Calculations on AgCo4Rh [P-6] (+4.5% biaxial strain in the (10-10) plane) with revPBE yield a total magnetic moment per atom of 1.36 Bohr magnetons per atom.

With GFN1-xTB (tight binding), we obtain for NbS4W [P-6m2] (-1.6% biaxial strain in the (0001) plane) a volume of 16.3 Å³ per atom.

With DFT-r2SCAN, we obtain for BST50 [P4/mmm] a volume of 12.4 Å³ per atom.

With MACE-MPA-0 (machine-learned potential), we obtain for tiemannite (mercury selenide) a longitudinal acoustic velocity (polycrystalline average) of 2.780 km/s, a shear sound speed (polycrystalline) of 1.335 km/s and a Debye temperature ΘD from the average sound velocity of 142.1 K. In experiments on it, the Debye temperature is 151 K (zincblende, from elastic constants, low-temperature limit).

With r2SCAN+D3(BJ), we obtain for SiS2-type beryllium chloride an E_form of -1.65 eV/atom. In experiments on BeCl2 (Ibam), the formation enthalpy is -490.8 kJ/mol (orthorhombic, 298 K).

Calculations on disilicon dinitride oxide [Cmc21] with DFT-PBE yield a lattice constant a of 8.966 angstrom, a b of 5.548 angstrom, a c-axis length of 4.896 angstrom, a theoretical density of 2.733 g cm⁻³, an average distance from each atom to its closest neighbor of 1.677 angstrom and a smallest first-neighbour distance of oxygen of 1.639 angstrom. As measured, it has a = 8.871, b = 5.491, c = 4.85 Å (diffraction, on the paper's own axes) and a density of 2.81 g/cm³ (orthorhombic, theoretical density).

Calculations on Ba2O6SnTa [P4/mmm] with DFT-PBE yield an E_form of -2.57 eV/atom.

With DFT (LDA), we obtain for In2NP [P-4m2] (remark: without LO-TO splitting) a highest optical phonon frequency at Γ of 443 cm⁻¹.